{"formula": "HfSn3Se8", "sg": "I-42m", "xc": "HSE", "calculated energy gap [eV]": 0.00}
{"formula": "ordered W₀.₇₅Mo₀.₂₅Te₂", "sg": "Pm", "case": "at p = 8 GPa", "xc": "rSCAN", "electronic DOS in a window of about ±0.4 eV centered on the Fermi energy [states/eV per atom]": 0.275}
{"formula": "In3GaSb4", "sg": "Cm", "xc": "PET-OMat-S (machine-learned potential)", "shear modulus (VRH average) [GPa]": 18.04, "Young's modulus (Voigt–Reuss–Hill average) [GPa]": 46.53, "Poisson's ratio νH in the Hill approximation": 0.289, "HV (empirical estimate) [GPa]": 2.724, "isotropic aggregate VP [km s⁻¹]": 3.370, "polycrystalline transverse sound velocity [km s⁻¹]": 1.834}
{"formula": "CSi₂", "sg": "C2/m", "xc": "GGA-PBE", "calculated energy gap [eV]": 0.00}
{"formula": "MgSiO₃", "sg": "Cm", "case": "+1.5% biaxial strain parallel to (100)", "xc": "GGA-PBEsol", "volume [Å3/atom]": 9.9, "experiment": "unstrained MgSiO3 (Pbca): volume = 10.40 Å³/atom (diffraction)"}
{"formula": "ordered TiSe₀.₅S₀.₅", "sg": "Imm2", "xc": "LDA (VWN)", "electronic DOS in a window of about ±0.2 eV centered on the Fermi energy [states/eV per atom]": 0.220, "Fermi-surface average of vF [10⁵ m/s]": 2.369}
{"formula": "MgCu2-type ZrV₂", "case": "-2.4% biaxial strain parallel to (001)", "xc": "AM05", "electronic DOS in a window of about ±0.2 eV centered on the Fermi energy [states/eV per atom]": 1.858, "energy relative to the unstrained structure [meV atom⁻¹]": 5.847, "average in-plane stress (tensile positive) [GPa]": -2.457}
{"formula": "ordered Cs₀.₅Na₀.₅F", "sg": "R3̄m", "case": "+1.5% biaxial strain parallel to (0001)", "xc": "r²SCAN", "remark": "doubtful", "harmonic mean of the directional hole effective masses [m_e]": 2.928}
{"formula": "HfTi2Se5Te", "case": "sheet", "xc": "GGA-PBEsol", "⟨dNN⟩ [angstrom]": 2.575, "thickness t measured between outermost atomic centres [angstrom]": 3.434, "unit-cell parameter a [angstrom]": 3.554, "length of lattice vector b [angstrom]": 18.70, "mean Ti-site bond distance (CN = 6) [angstrom]": 2.584}
{"formula": "Zr", "sg": "Fm-3m", "xc": "CHGNet 0.3.0 (machine-learned potential)", "volume [Å3/atom]": 23.4, "experiment": "Zr (Im-3m): volume = 23.72 Å³/atom (diffraction)"}
{"formula": "MgSn₂ZnO₄", "sg": "P4/nmm", "case": "at p = 1 GPa", "xc": "PBE+D3(BJ)", "unit-cell parameter a [angstrom]": 3.866, "cell length c [angstrom]": 15.32, "mass per unit volume [g/cc]": 5.672, "⟨dNN⟩ [angstrom]": 2.065, "minimum first-shell coordination distance d_min of O [angstrom]": 1.995, "longest center-to-vertex distance in the O coordination polyhedron [angstrom]": 2.248}
{"formula": "SrWO₂Se", "sg": "P4/mmm", "xc": "PET-OMat-S (machine-learned potential)", "volume [Å3/atom]": 18.6}
{"formula": "L12 NbRu₃", "xc": "GGA-PBEsol", "wavenumber of the lowest-lying optical phonon at the Brillouin zone centre (negative if imaginary) [1/cm]": 142.5}
{"formula": "rhombohedral BaTiO₃", "sg": "R3m", "case": "(0001)-plane biaxial strain: +3%, cell clamped out of plane", "xc": "GW (G0W0 from LDA)", "calculated energy gap [eV]": 4.59, "experiment": "unstrained BaTiO3 (P4mm): band gap = 3.4 eV"}
{"formula": "MoVS₄", "sg": "P6̄m2", "case": "-0.8% biaxial strain parallel to (0001)", "xc": "PBE+D3(BJ)", "unit-cell parameter a [angstrom]": 3.119, "cell length c [angstrom]": 11.86, "mass per unit volume [g/cc]": 4.573, "⟨dNN⟩ [angstrom]": 2.364, "minimum first-shell coordination distance d_min of S [angstrom]": 2.335, "longest center-to-vertex distance in the S coordination polyhedron [angstrom]": 2.392}
{"formula": "dhcp Al", "case": "initially P63/mmc", "xc": "revPBE+D3(BJ)", "electronic DOS in a window of about ±0.2 eV centered on the Fermi energy [states/eV per atom]": 0.374, "shear modulus (VRH average) [GPa]": 43.55, "Young's modulus (Voigt–Reuss–Hill average) [GPa]": 113.2, "total energy with respect to the face-centered cubic phase [meV atom⁻¹]": 17.88, "experiment": "Al (Fm-3m): Young's modulus = 68.9 GPa (wire); Al (fcc, Fm-3m): shear modulus = 26.2 GPa"}
{"formula": "Ge2SeTe", "sg": "R-3m", "xc": "r²SCAN", "remark": "doubtful: the gap is so narrow that the bands may be crossed or inverted", "calculated minimum vertical band gap [eV]": 0.151}
{"formula": "SrNbO₃", "sg": "Pnma", "xc": "CHGNet 0.3.0 (machine-learned potential)", "volume [Å3/atom]": 13.5, "experiment": "volume = 13.07 Å³/atom (diffraction)"}
{"formula": "ZrMo₂N₃", "sg": "P6₃22", "xc": "PET-OMat-S (machine-learned potential)", "shear modulus (VRH average) [GPa]": 151.5, "Young's modulus (Voigt–Reuss–Hill average) [GPa]": 386.9, "C11 [GPa]": 410.1, "C12 [GPa]": 196.8, "C13 [GPa]": 203.0, "C33 [GPa]": 624.1}
{"formula": "zinc-blende CuCl", "case": "uniaxial strain ∥ [110]: +4.5%", "xc": "GGA-PBE", "wavenumber of the lowest-lying optical phonon at the Brillouin zone centre (negative if imaginary) [1/cm]": 115.3}
{"formula": "In₂GaAlP₄", "sg": "I4̄", "case": "-2% biaxial strain parallel to (100)", "xc": "PBE0@PBE", "calculated energy gap [eV]": 2.75, "experiment": "unstrained Al0.25Ga0.25In0.5P (alloy, F-43m): band gap = 2.25 eV (disordered alloy, at direct-indirect crossover composition)"}
{"formula": "HfO₂", "sg": "P4₂/nmc", "case": "at p = 2 GPa", "xc": "TPSS", "calculated energy gap [eV]": 4.67, "experiment": "HfO2 (phase not stated): band gap = 6.0 eV (gate dielectric)"}
{"formula": "K₂AgSbBr₆", "sg": "Fm3̄m", "case": "at p = 1 GPa", "xc": "r²SCAN", "volume [Å3/atom]": 33.3}
{"formula": "ordered Hg₀.₂₅Zn₀.₇₅S", "sg": "P3m1", "case": "(0001)-plane biaxial strain: +1.5%, cell clamped out of plane", "xc": "GGA-PBE", "me* [m_e]": 0.11}